Simulation summary

In2S3 (R-3m, rhombohedral)
functional: rVV10
remark: doubtful: it relaxed to a cell whose proportions differ from the given one's by over 8%
formation enthalpy: -0.65 eV atom⁻¹
observed: In2S3 (I41/amd): formation enthalpy = -355.6 kJ/mol (298 K)

AuInGeO4 (I-4)
functional: GGA-PBEsol
formation enthalpy: -1.02 eV atom⁻¹

Ga3NPSb (P3m1, trigonal)
functional: WC
remark: doubtful: it includes the strain energy of another functional's geometry
formation enthalpy: -0.01 eV atom⁻¹

AgLiSc2Te4 (I-4, tetragonal)
functional: GGA-PBEsol
formation enthalpy: -0.77 eV atom⁻¹

AuFRaSe (P4/nmm, tetragonal)
functional: GGA-PBEsol
formation enthalpy: -1.86 eV atom⁻¹

F7Na3Ti (R3m, rhombohedral)
functional: GGA-PBEsol
formation enthalpy: -3.05 eV atom⁻¹

GaO4Sb (P2/c, monoclinic)
functional: r2SCAN+D3(BJ)
remark: doubtful: it includes the strain energy of another functional's geometry
formation enthalpy: -1.83 eV atom⁻¹

CsNaS4Ta2 (P-3m1, trigonal)
functional: HSE
remark: doubtful: it includes the strain energy of another functional's geometry
formation enthalpy: -1.21 eV atom⁻¹

Ni6Sc4TiV (C2/m, monoclinic)
functional: PET-OMat-S (machine-learned potential)
formation enthalpy: -0.38 eV atom⁻¹

NiRhAl3 (Cmcm)
functional: LDA
remark: doubtful: it includes the strain energy of another functional's geometry
formation enthalpy: -0.70 eV atom⁻¹

BrCl5Sr3 (Amm2, orthorhombic)
functional: r²SCAN
formation enthalpy: -2.78 eV atom⁻¹

AlCV2 MAX phase (P63/mmc, hexagonal)
functional: HSE
remark: doubtful: it includes the strain energy of another functional's geometry
formation enthalpy: -0.64 eV atom⁻¹
observed: formation enthalpy = -188.3 kJ/mol (298 K, from measured equilibrium temperature)

VRh (Pm-3m)
functional: BLYP
formation enthalpy: -0.25 eV atom⁻¹

MoPtRhW (Pmmm, orthorhombic)
functional: PET-OMAD-S (machine-learned potential)
formation enthalpy: -0.24 eV atom⁻¹

AuC2SnW4 (P-6m2, hexagonal)
functional: rVV10
formation enthalpy: 0.30 eV atom⁻¹

Cl6CsV (C2/m, monoclinic)
functional: PET-OMat-S (machine-learned potential)
formation enthalpy: -1.47 eV atom⁻¹

Ca3ZnO (Pm-3m)
functional: HSE
formation enthalpy: -1.20 eV atom⁻¹

Na3PSe4 (Pmn21, orthorhombic)
functional: vdW-DF3-opt1
remark: doubtful: it includes the strain energy of another functional's geometry
formation enthalpy: -0.67 eV atom⁻¹

elpasolite Br6Cs2LuNa
functional: PBEsol+D3
remark: doubtful: it includes the strain energy of another functional's geometry
formation enthalpy: -2.11 eV atom⁻¹

Ca2CdO3 (Immm, orthorhombic)
functional: r²SCAN
formation enthalpy: -2.30 eV atom⁻¹

La2MgO6Si (I4/m, tetragonal)
functional: r²SCAN
formation enthalpy: -3.50 eV atom⁻¹

Ge2PdY (R-3m, rhombohedral)
functional: r²SCAN
formation enthalpy: -0.76 eV atom⁻¹

ZrPtCuAl (F-43m)
functional: rSCAN
remark: doubtful: it includes the strain energy of another functional's geometry
formation enthalpy: -0.80 eV atom⁻¹

LaNaSe2 (P-3m1, trigonal)
functional: r²SCAN
formation enthalpy: -1.97 eV atom⁻¹

AsGaIn5PSb4 (Cm, monoclinic)
functional: PET-MAD-S 1.6 (machine-learned potential)
formation enthalpy: -0.26 eV atom⁻¹

Ga2ScSrZn2 (P-3m1, trigonal)
functional: TM
remark: doubtful: it includes the strain energy of another functional's geometry
formation enthalpy: -0.48 eV atom⁻¹

Al6Co2IrTi3 (Cmmm, orthorhombic)
functional: PET-OMat-S (machine-learned potential)
formation enthalpy: -0.55 eV atom⁻¹

OsSiZr (P-62m, hexagonal)
functional: HSE
formation enthalpy: -0.96 eV atom⁻¹

Ca2Cl3O2 (C2/m, monoclinic)
functional: HSE
formation enthalpy: -1.88 eV atom⁻¹

double perovskite Br6Cs2NaSc (Fm-3m, cubic)
functional: HSE
formation enthalpy: -2.00 eV atom⁻¹

InFeB2O6 (R-3)
functional: HSE
remark: not the ground state
formation enthalpy: -2.13 eV atom⁻¹

Ge2Nb3Sn (P3m1, trigonal)
functional: PET-OMat-S (machine-learned potential)
formation enthalpy: 0.41 eV atom⁻¹